| Crystal | Symmetry | Case | Method | Result | experiment |
|---|---|---|---|---|---|
| fluorite CdF$_2$ | Fm$\bar{3}$m, cubic | - | PET-OMAD-S (machine-learned potential) | G$_{VRH}$ 28.43 GPa; Hill Young's modulus E$_H$ 78.27 GPa; elastic modulus C$_{11}$ 175.2 GPa; elastic modulus C$_{12}$ 71.22 GPa; elastic modulus C$_{44}$ 18.52 GPa; Γ-point frequency of the computational cell's topmost phonon branch 389.1 cm-1 | shear modulus 32.62 GPa (fluorite, 295 K, Hill average of single-crystal constants, ultrasonic pulse), C11 184 GPa (fluorite, single crystal, 295 K), C12 66.2 GPa (fluorite, single crystal, 295 K), C44 21.75 GPa |
| B4C3 | R-3m | - | GGA-PBEsol | G$_{VRH}$ 178.7 GPa; Hill Young's modulus E$_H$ 447.0 GPa; elastic modulus C$_{11}$ 811.8 GPa; elastic modulus C$_{12}$ 150.9 GPa; elastic modulus C$_{13}$ 34.49 GPa | - |
| Al$_2$PAs | R$\bar{3}$m, rhombohedral | - | GFN1-xTB (tight binding) | G$_{VRH}$ 38.40 GPa; Hill Young's modulus E$_H$ 100.6 GPa; elastic modulus C$_{11}$ 139.3 GPa; elastic modulus C$_{12}$ 59.99 GPa; elastic modulus C$_{13}$ 68.11 GPa; elastic modulus C$_{33}$ 121.0 GPa | - |
| body-centered cubic Mo | - | at 7.5 GPa | PET-OMAD-S (machine-learned potential) | G$_{VRH}$ 100.1 GPa; Hill Young's modulus E$_H$ 269.2 GPa; elastic modulus C$_{11}$ 464.0 GPa; elastic modulus C$_{12}$ 200.4 GPa; elastic modulus C$_{44}$ 83.22 GPa; Poisson's ratio (Voigt–Reuss–Hill average) 0.344 | Mo (Im-3m) at ambient pressure: shear modulus 120 GPa (polycrystal, arc-cast); Mo (bcc, Im-3m) at ambient pressure: Young's modulus 325 GPa, C11 463.7 GPa (298 K), C12 176 GPa (single crystal, 298 K), C44 109.2 GPa (298 K), Poisson's ratio 0.3 (298 K) |
| rhombohedral Sb | R-3m | - | GGA-PBEsol | G$_{VRH}$ 28.62 GPa; Hill Young's modulus E$_H$ 70.72 GPa; elastic modulus C$_{11}$ 99.78 GPa; elastic modulus C$_{12}$ 28.55 GPa; elastic modulus C$_{13}$ 27.90 GPa; elastic modulus C$_{33}$ 52.27 GPa | shear modulus 20 GPa (trigonal), Young's modulus 77.9 GPa (as-cast), C11 101 GPa (α-As type), C12 30.9 GPa (single crystal, 298 K), C13 27.6 GPa (α-As type), C33 44.9 GPa (α-As type) |
| BeHgS$_2$ | P3m1, trigonal | - | PET-MAD-S 1.6 (machine-learned potential) | G$_{VRH}$ 29.35 GPa; Hill Young's modulus E$_H$ 77.00 GPa; elastic modulus C$_{11}$ 93.01 GPa; elastic modulus C$_{12}$ 45.40 GPa; elastic modulus C$_{13}$ 44.52 GPa; elastic modulus C$_{33}$ 182.8 GPa | - |
| AlB2-type YB$_2$ | P6/mmm, hexagonal | - | PET-OMAD-S (machine-learned potential) | G$_{VRH}$ 139.6 GPa; Hill Young's modulus E$_H$ 321.5 GPa; elastic modulus C$_{11}$ 329.1 GPa; elastic modulus C$_{12}$ 50.50 GPa; elastic modulus C$_{13}$ 78.29 GPa; elastic modulus C$_{33}$ 312.6 GPa | - |
| rock-salt PbTe | - | - | GGA-PBEsol | G$_{VRH}$ 27.31 GPa; Hill Young's modulus E$_H$ 68.16 GPa; Poisson's ratio (Voigt–Reuss–Hill average) 0.248; aggregate compressional wave velocity V$_P$ 3.129 km s⁻¹; polycrystalline transverse sound velocity 1.812 km s⁻¹ | shear modulus 21.1 GPa (rock salt, ultrasonic sound velocity), Young's modulus 58 GPa, Poisson's ratio 0.27 (cubic, 293 K, polycrystal average from single-crystal data), longitudinal speed of sound 2900 m/s, or 2.9 km/s (NaCl type), transverse speed of sound 1610 m/s (rock-salt, ultrasonic) |
| NiIn2 | I4/mcm | - | MACE-MPA-0 (machine-learned potential) | G$_{VRH}$ 34.90 GPa; Hill Young's modulus E$_H$ 90.12 GPa; elastic modulus C$_{11}$ 136.5 GPa; elastic modulus C$_{12}$ 66.01 GPa; elastic modulus C$_{13}$ 40.79 GPa; elastic modulus C$_{33}$ 96.98 GPa | - |
| B$_2$AlP$_2$Sb | P3m1, trigonal | - | PET-OMAD-S (machine-learned potential) | G$_{VRH}$ 61.65 GPa; Hill Young's modulus E$_H$ 154.7 GPa; elastic modulus C$_{11}$ 184.5 GPa; elastic modulus C$_{12}$ 62.26 GPa; elastic modulus C$_{13}$ 55.49 GPa; elastic modulus C$_{33}$ 235.9 GPa | - |
| TaTi$_3$C$_4$ | Pm$\bar{3}$m, cubic | - | PET-OMAD-S (machine-learned potential) | G$_{VRH}$ 173.3 GPa; Hill Young's modulus E$_H$ 425.1 GPa; Γ-point frequency of the computational cell's topmost phonon branch 663.9 cm-1; energy of mixing ΔE$_{mix}$ (reference states: TaC and TiC, both in space group Fm$\bar{3}$m) -64.21 meV/atom; Poisson's ratio (Voigt–Reuss–Hill average) 0.227; aggregate compressional wave velocity V$_P$ 8.025 km s⁻¹ | - |
| ZnO | F-43m | - | PET-OMAD-S (machine-learned potential) | G$_{VRH}$ 38.53 GPa; Hill Young's modulus E$_H$ 106.1 GPa; elastic modulus C$_{11}$ 169.4 GPa; elastic modulus C$_{12}$ 129.8 GPa; elastic modulus C$_{44}$ 59.95 GPa; Poisson's ratio (Voigt–Reuss–Hill average) 0.376 | ZnO (P63mc): shear modulus 45.5 GPa (298 K, isotropic average from single-crystal elastic constants), Young's modulus 123 GPa (298 K, isotropic average from single-crystal elastic constants); ZnO (wurtzite, P63mc): Poisson's ratio 0.353 (single crystal, 298 K, Hill average from single-crystal constants, ultrasonic pulse) |
| ScInYN$_3$ | P3m1, trigonal | - | PET-OMAD-S (machine-learned potential) | G$_{VRH}$ 97.90 GPa; Hill Young's modulus E$_H$ 247.9 GPa; elastic modulus C$_{11}$ 334.9 GPa; elastic modulus C$_{12}$ 110.1 GPa; elastic modulus C$_{13}$ 93.84 GPa; elastic modulus C$_{33}$ 324.1 GPa | - |
| AgCuAl | P3m1, trigonal | - | PET-OMat-S (machine-learned potential) | G$_{VRH}$ 32.13 GPa; Hill Young's modulus E$_H$ 87.67 GPa; elastic modulus C$_{11}$ 146.3 GPa; elastic modulus C$_{12}$ 91.43 GPa; elastic modulus C$_{13}$ 76.29 GPa; elastic modulus C$_{33}$ 189.3 GPa | - |
| Li$_2$AlGaTe$_4$ | I$\bar{4}$, tetragonal | - | PET-OMAD-S (machine-learned potential) | G$_{VRH}$ 10.76 GPa; Hill Young's modulus E$_H$ 28.66 GPa; Γ-point frequency of the computational cell's topmost phonon branch 325.8 cm-1; energy of mixing ΔE$_{mix}$ (reference states: LiGaTe$_2$ and LiAlTe$_2$, both in space group I$\bar{4}$2d) 0.703 meV/atom; Poisson's ratio (Voigt–Reuss–Hill average) 0.332; aggregate compressional wave velocity V$_P$ 3.123 km s⁻¹ | - |
| Al$_3$BN$_4$ | P$\bar{4}$3m, cubic | - | PET-OMAD-S (machine-learned potential) | G$_{VRH}$ 159.2 GPa; Hill Young's modulus E$_H$ 385.8 GPa; Γ-point frequency of the computational cell's topmost phonon branch 773.4 cm-1; energy of mixing ΔE$_{mix}$ (reference states: BN and AlN, both in space group F$\bar{4}$3m) 212.6 meV/atom; Poisson's ratio (Voigt–Reuss–Hill average) 0.211; Vickers hardness (empirical model) 24.04 GPa | - |